DFT results

WC gives lanthanum lutetium oxide (La3LuO6) (space group P3m1) (+1.2% [0001] uniaxial strain) a calculated smallest direct gap of 3.848 eV.
As measured, BaAl2O4 (P63) has an optical gap of 6.5 eV (roughly, at 10 K, by ultraviolet excitation spectroscopy, on a powder). BLYP gives paraelectric barium monoaluminate a calculated smallest direct gap of 4.385 eV.
PBEsol predicts that barium strontium arsenide (BaSr8As6) (space group R-3) has a calculated smallest direct gap of 0.828 eV.
HISS+SOC predicts that BaSnV2O8 (space group P-3m1) has a calculated smallest direct gap of 6.015 eV, a modulus of rigidity (Hill average) of 32.76 GPa, an aggregate Young's modulus Y (VRH) of 86.09 GPa, a second-order elastic constant C11 of 153.1 GPa, a second-order elastic constant C12 of 75.01 GPa and a second-order elastic constant C13 of 41.77 GPa.
HSE06 predicts that cadmium zinc indium oxide (CdZn2In2O6) (space group R3m) has a calculated smallest direct gap of 2.066 eV.
GLLB-SC gives ordered Mg0.5Cd0.5S (space group P-4m2) a calculated smallest direct gap of 3.673 eV.
HSE06 gives ZnIn2SiO6 (space group R3) a calculated smallest direct gap of 3.789 eV.
M06 gives ZrAs2O6F2 (space group P-3m1) (same cell size and shape as ZrP2O6F2) a calculated smallest direct gap of 7.073 eV.
Measurements on unstrained Al2O3 (R-3c) find a band gap of 9.0 eV. HSE06 gives aluminum oxide (space group R3m) (biaxially strained by -1.5% in the (0001) plane) a calculated smallest direct gap of 6.375 eV.
PBEsol predicts that beryllium zinc telluride (BeZnTe2) (space group Pmn21) (-2.4% [001] uniaxial strain) has a calculated smallest direct gap of 1.669 eV.
HSE06 predicts that lead tin zinc selenide (Pb2SnZnSe4) (space group Pm) has a calculated smallest direct gap of 2.017 eV.
HSE12s+SOC gives strontium yttrium silver telluride (SrYAgTe3) (space group Cmcm) (same cell size and shape as BaYAgTe3) a calculated smallest direct gap of 1.510 eV.
As measured, CuBS2 (I-42d) has an optical gap of 3.61 eV (at an unstated temperature, by diffuse reflectance, on a powder). HSE06 gives CuBS2 (space group I-42d) (-1% uniaxial strain along [110]) a calculated smallest direct gap of 2.829 eV.
Experimentally, AlN (F-43m) has a smallest direct gap of 5.93 eV (film, spectroscopic ellipsometry). LAK predicts that AlN (space group P63/mmc) has a calculated smallest direct gap of 6.332 eV.
PBE0 predicts that GaBP2 (space group P-4m2) has a calculated smallest direct gap of 2.123 eV.
vdW-DF2 gives intermetallic NaSrCdBi (space group F-43m) (remark: doubtful: the gap is so narrow that the bands may be crossed or inverted) a calculated smallest direct gap of 0.106 eV.